Simulation summary

orthorhombic Fr2Mn2BrCl5 (Amm2), [100] axis strained uniaxially by +1.6% / r²SCAN (remark: not the ground state) / largest atomic spin magnetic moment 4.564 μ_B / energy relative to the unstrained structure 1.122 meV per atom / uniaxial stress (tension positive) 0.726 GPa
monoclinic MgC2 (C2/m) / HSE (remark: without LO-TO splitting) / ω_max(Γ) 1982 cm⁻¹
orthorhombic Ti2Co2Cu (Immm) / PET-OMat-S (machine-learned potential) / shear modulus (VRH average) 40.17 GPa / Hill Young's modulus EH 110.9 GPa / νH 0.380 / longitudinal acoustic velocity (polycrystalline average) 5.503 km/s / isotropic aggregate VS 2.417 km/s / Debye characteristic temperature from elastic data 342.2 K
monoclinic Cs4BiSb3N4 (Cm) / TM (remark: doubtful: it includes the strain energy of another functional's geometry) / E_f -0.28 eV per atom
tetragonal BaAg2Ge2 (I4/mmm) / optB86b-vdW / density of electronic states g(E) within roughly 0.2 eV on either side of the Fermi level 0.374 states/eV per atom
face-centered cubic Pd, [111] axis strained uniaxially by -0.8% / r²SCAN / cell parameter a 3.906 Å / density ρ 11.87 g/cm³ / ⟨dNN⟩ 2.752 Å / shortest Pd–neighbor distance in the first coordination shell 2.752 Å / longest Pd–neighbour distance in the first coordination sphere 2.772 Å / mean strain normal to the load axis 0.286 % [expt.: unstrained Pd (Fm-3m): density 12 g/cm³ (at STP); unstrained Pd (fcc, Fm-3m): a = 3.87 Å]
tetragonal Ni3ZnAl2 (P4/mmm) / r²SCAN+rVV10 / volume per atom 11.6 Å³/atom
rock-salt MgS / GGA-PBEsol (remark: without LO-TO splitting) / ω_max(Γ) 243 cm⁻¹ [expt.: highest zone-centre phonon 240 cm⁻¹ (infrared spectroscopy)]
Ag2ZnGeSe4 (I-42m) / PET-OMat-S (machine-learned potential) (remark: without LO-TO splitting) / ω_max(Γ) 252 cm⁻¹
monoclinic Li2GeS3 (Cc) / MACE-MPA-0 (machine-learned potential) / E_f -0.90 eV per atom
rhombohedral Cd3Zn4Se7 (R3) / GGA-PBEsol / E_f -0.62 eV per atom
monoclinic Ca2PbBr6 (C2/m) / r²SCAN+rVV10 / calculated minimum direct band gap 3.856 eV
rhombohedral Cu2Zn3O5 (R3m) / HSEsol / density of electronic states g(E) within roughly 0.2 eV on either side of the Fermi level 0.279 states/eV per atom
hexagonal ScSH (P-6m2) / MN15 / calculated minimum direct band gap 3.387 eV
InBN2 (I-42d) / optB86b-vdW / volume per atom 9.7 Å³/atom
HfTiZnIn (P4mm), +2.4% biaxial strain in the (001) plane, other dimensions held / r²SCAN / ⟨dNN⟩ 2.889 Å / shortest Ti–neighbor distance in the first coordination shell 2.798 Å / longest Ti–neighbour distance in the first coordination sphere 3.060 Å